First-principles data

## TiNiSi4 (space group Amm2)
r2SCAN results
volume per atom: 13.2 Å3/atom

## Li2ClF (space group P4/mmm), +1.5% uniaxial deformation along [100]
PET-OMAD-S (machine-learned potential) results
volume per atom: 12.8 Å3/atom

## SnHf2SiO8 (space group Cmm2)
PBEsol results
volume per atom: 11.2 Å3/atom

## BaAl4 (space group I4/mmm)
r2SCAN results
volume per atom: 23.7 Å3/atom

## TiSn2GeO8 (space group Cmm2)
r2SCAN results
volume per atom: 11.0 Å3/atom

## ordered AlTe0.5Se0.5 (space group P-6m2)
PBE+D3(BJ) results
volume per atom: 27.4 Å3/atom

## ScNb3Al12 (space group P4mm)
MACE-MPA-0 (machine-learned potential) results
volume per atom: 16.0 Å3/atom

## Na6NBi (space group P-6m2)
PBEsol results
volume per atom: 24.1 Å3/atom

## KFeHf2O6 (space group Amm2)
PBEsol results
volume per atom: 13.6 Å3/atom

## Pb3Sn2Se2Te3 (space group I4mm), at p = 2 GPa
PBE results
volume per atom: 31.0 Å3/atom

## rhombohedral Sb2Se3
MACE-MPA-0+D3(BJ) (machine-learned potential) results
volume per atom: 26.1 Å3/atom
measured: Sb2Se3 (Pnma): volume 26.92 Å³/atom (diffraction)

## MgTe (space group P63mc)
PBEsol results
volume per atom: 33.4 Å3/atom

## La2BiAlO6 (space group P4/mmm)
r2SCAN results
volume per atom: 14.1 Å3/atom

## rutile-type SiO2, at p = 4 GPa
SevenNet-0 (machine-learned potential) results
volume per atom: 7.9 Å3/atom
measured: SiO2 (P42/mnm) at ambient pressure: volume 7.77 Å³/atom (diffraction)

## ZrWSe4 (space group Pc)
PET-MAD-S 1.6 (machine-learned potential) results
volume per atom: 22.3 Å3/atom

## NbMo2N3 (space group P-3m1)
PET-MAD-S 1.6 (machine-learned potential) results
volume per atom: 10.3 Å3/atom

## VCo3Si8 (space group Cmmm)
PET-OMat-S (machine-learned potential) results
remark: doubtful: it relaxed to a cell whose proportions differ from the given one's by over 8%
volume per atom: 13.6 Å3/atom

## Bi8Se9 (space group R-3m)
GFN1-xTB (tight binding) results
volume per atom: 26.4 Å3/atom

## Zr3Ti2N5 (space group I4/mmm)
PBEsol results
volume per atom: 10.9 Å3/atom

## Ta2W2S7Se (space group P3m1)
PBE+D3(BJ) results
volume per atom: 18.4 Å3/atom

## La2ScAlO6 (space group I4/m), +2% uniaxial strain along [100]
MACE-MPA-0+D3(BJ) (machine-learned potential) results
volume per atom: 12.1 Å3/atom

## BaPbTiO4 (space group I4mm)
PBE+U results
volume per atom: 15.3 Å3/atom

## Na2LiSc3S6 (space group P2/m), at p = 20 GPa
PBE results
volume per atom: 15.4 Å3/atom

## SnGeSSe (space group Pmc21), +0.5% uniaxial deformation along [001]
LDA results
volume per atom: 22.4 Å3/atom